Computed values

At the GLLB-SC level, hexagonal gallium mononitride (ε_biax = +1% in the (0001) plane) shows a mean electron effective mass of 0.17 electron masses. As measured, unstrained GaN (P63mc) has an electron mass of 0.22 m_e (300 K, experimental literature value).
At the GLLB-SC level, ordered Mg0.25Cd0.25Zn0.5S (Pm) shows a mean electron effective mass of 0.22 electron masses.
At the r2SCAN meta-GGA level, ordered GeSn1.5Si0.5N4 (Pm) (ε_biax = -1.5% in the (100) plane) shows a mean electron effective mass of 0.22 electron masses.
According to DFT (PBE), caesium lead triiodide (Pm-3m) (fixed CsPbBr3 cell) has a mean electron effective mass of 0.11 electron masses.
According to r2SCAN meta-GGA, Cd3 Mg3 Se1 Te5 (P3m1) ((10-10) plane strained biaxially by +3.6%, remaining dimensions unchanged) has a mean electron effective mass of 0.16 electron masses.
According to DFT (PBEsol), HgZnSn2O6 (R3) (+1.2% biaxial strain in the (0001) plane) has a mean electron effective mass of 0.11 electron masses.
According to DFT (PBE), La1 Lu1 O6 Sc2 (Pm) (remark: doubtful) has a mean electron effective mass of 1.44 electron masses.
At the DFT (PBEsol) level, cubic lanthanum sesquioxide (Ia-3) shows a mean electron effective mass of 0.64 electron masses.
According to DFT (PBEsol), Al1 Ga1 In1 O6 Sc1 (Cm) (ε_biax = +1.5% in the (001) plane) has a mean electron effective mass of 0.32 electron masses.
At the r2SCAN meta-GGA level, lunar caustic (R3m) shows a mean electron effective mass of 0.89 electron masses.
At the DFT (PBEsol) level, O6 Pb1 Sr1 Ti2 (P4/mmm) (ε_biax = +1.5% in the (001) plane) (remark: doubtful) shows a mean electron effective mass of 0.63 electron masses.
At the DFT (PBE) level, CSi5N8 (I-4) shows a mean electron effective mass of 0.55 electron masses.
According to DFT-LDA, Cs4ZrGeCl12 (R-3m) has a mean electron effective mass of 1.03 electron masses.
According to r2SCAN meta-GGA, Cd1 Hg3 Te6 Zn2 (P3m1) (remark: doubtful: the gap is so narrow that the bands may be inverted) has a mean electron effective mass of 0.03 electron masses.
At the DFT-LDA level, hexagonal boron nitride shows a mean electron effective mass of 0.44 electron masses.
At the TPSS level, silicon(IV) oxide (P6222) (pressure: 5 GPa) shows a mean electron effective mass of 0.53 electron masses. In experiments on SiO2 (amorphous), the electron mass is 0.5 m_e (film, tunnelling effective mass, thermally grown thin oxide, Fowler-Nordheim tunnelling).